Calculations on Pt₇Cu₄ [P-1] with hybrid DFT (HSE06) (remark: doubtful: it includes the strain energy of another functional's geometry) yield a formation energy of -0.2 eV/atom.
Calculations on a neutral In vacancy defect (Vac_In) (site 5 of 7) in In₇N₂P₂Sb₃ [R3m] (42-atom host supercell, chemical potentials taken from the elemental phases) with DFT (PBEsol) yield a formation energy of 1.3 eV.
With DFT (r2SCAN), we obtain for a vanadium-on-Nb substitution in A15 triniobium germanide (substitution level 1/24) a lattice constant a of 5.132 Å, a mean distance from the doped site to its 14 nearest neighbours of 2.953 Å and a change in volume per atom of -0.829 %.
Calculations on Cu substituting for Pd (site 3 of 3) in Sr2Pd4Ge3Si [P-4m2] (1 in 16) with SevenNet-l3i5 (machine-learned potential) yield a substitution energy of 0.8 eV.
Calculations on a Ta-on-Cu substitution (Ta_Cu) in triclinic cupric tungstate (substitution level 1/4) with hybrid DFT (HSE06) (remark: not the ground state) yield a net spin moment of the cell of 0.000 μB and a largest spin moment on one atom of 0.000 μB.
With MACE-MPA-0 (machine-learned potential), we obtain for the (10-10) BaPt₂In surface [P6₃/mmc] (t_film = 8.0 Å) a surface energy of 1.0 J/m2.
Calculations on the (001) GaAl₂PAs₂ surface [Immm] (t_film = 11.3 Å) with DFT (r2SCAN) yield a surface energy of 0.7 J/m2.
Calculations on a Ru-on-Ga substitution (Ru_Ga) (site 1 of 2) in InGaP₂ [P1] (substitution level 1/8) with DFT (r2SCAN) yield a substitution energy of 1.7 eV.
With AM05, we obtain for NbV2Ru6Zn3 [Immm] (remark: doubtful: it includes the strain energy of another functional's geometry) a formation energy of -0.2 eV/atom.
When Zn2TaN3 (alloy, P63mc) is measured, the band gap is 2.4 eV (film, UV-Vis absorption). With SCAN+rVV10, we obtain for the (100) Zn₂TaN₃ surface [Cmc2₁] (t_film = 14.6 Å) a calculated band gap of 2.6 eV.
Calculations on the (100) surface of Sc4AsTe3 [I4/mmm] (5.7 Å film) with DFT (r2SCAN) yield a density of states within about 0.2 eV of the Fermi level of 0.696 states/eV per atom.
With DFT-LDA, we obtain for Mn₄FeRu₃Ni₄Ga₄ [P-43m] a magnetocrystalline anisotropy (positive for an easy axis) of 0.000 meV/atom, a magnetocrystalline anisotropy per volume (positive for an easy axis) of 0.000 MJ/m³, an orbital moment of the most magnetic element of 0.033 μB, an energy of mixing from MnRuNiGa and MnFeNiGa in the F-43m structure of -1.137 meV/atom, a Poisson's ratio (Hill average) of 0.340 and a longitudinal speed of sound in a polycrystal of 5.918 km/s.